Zr3Ga2 [P4/mbm] by r2SCAN => formation energy -0.62 eV atom⁻¹
ThInPo [I4/mmm] by r2SCAN => average volume per atom 31.1 Å3/atom
RaBaO2 [R-3m] by r2SCAN => magnetic moment per atom 0.00 μB per atom
LaY (102) [P4/nmm] by PBE => specific surface energy 0.82 J/m^2
potassium azide [R-3m] by r²SCAN+rVV10 => average volume per atom 19.7 Å3/atom [measured: KN3 (I4/mcm): volume = 16.62 Å³/atom (diffraction)]
VRuSb [I4mm] by r²SCAN+rVV10 => magnetic moment per atom 0.00 μB per atom
HgInAsSe [R3m] by PBE => magnetic moment per atom 0.00 μB per atom
ordered W0.5Mo0.5O3 (001) [P-1] by HSE06, with the vacuum from r²SCAN+rVV10 => HSE06 ionization potential 8.99 eV, EA (HSE06) 5.86 eV
AuAlS2 [I-42d] by HSE06 => calculated direct band gap 1.91 eV
Li2ZnSnO4 [I-4] by r²SCAN+rVV10 => average volume per atom 11.6 Å3/atom
Mg8Pt4B [Fd-3m] by r2SCAN => average volume per atom 17.6 Å3/atom
lithium magnesium borate [C2/c] by r2SCAN => formation energy -2.71 eV atom⁻¹
rhombohedral LaAlO3 [R-3c], gap: HSE06, wavelength: 589, thickness: 500 by an independent-particle absorption spectrum (r²SCAN, shifted to HSE06's gap) => Abbe number 45.8
ScAu2 (112) [I4/mmm] by r²SCAN+rVV10 => work function 3.57 eV
NbPt5Si (001) [P4/mmm] by RPBE => energy of hydrogen adsorption with the revised Perdew–Burke–Ernzerhof (RPBE) functional -0.48 eV
CaLu2O4 [Fd-3m] by r2SCAN => average volume per atom 15.0 Å3/atom [measured: CaLu2O4 (Pnma): volume = 13.29 Å³/atom (diffraction)]
TlAlCr2O8 (001) [C2/m] by r2SCAN => electron affinity E_ea calculated with a semilocal XC functional 4.26 eV, ionisation energy I at the semilocal level 6.86 eV
Ba2Ca2GeSbF [I4mm] by r2SCAN => formation energy -1.69 eV atom⁻¹
Ca3AuN (211) [Pm-3m] by r²SCAN+rVV10 => work function 2.57 eV
AlSbO4 [P21212] by r²SCAN+rVV10 => average volume per atom 10.0 Å3/atom
AcSBr [Pbca] by HSE06 => calculated bandgap 4.08 eV
Si: the Si(001) surface with 1 Ge and 3 H added, structure 62e422 by our DFT code (PBEsol) => ΔE vs. initial structure 0.07 eV
Tl2Cu2GeS4 [Pccm] by HSE06+D3 => calculated direct band gap 1.29 eV, mass density 6.67 g/cm³, ΔE vs. competing phases 32 meV per atom
10^16.55 cm⁻³ Na-doped CdTe from growth at 450 °C and anion share 1 by VASP (PBEsol) => log10 p (cm^-3) 16.57, acceptor binding energy 0.0498 eV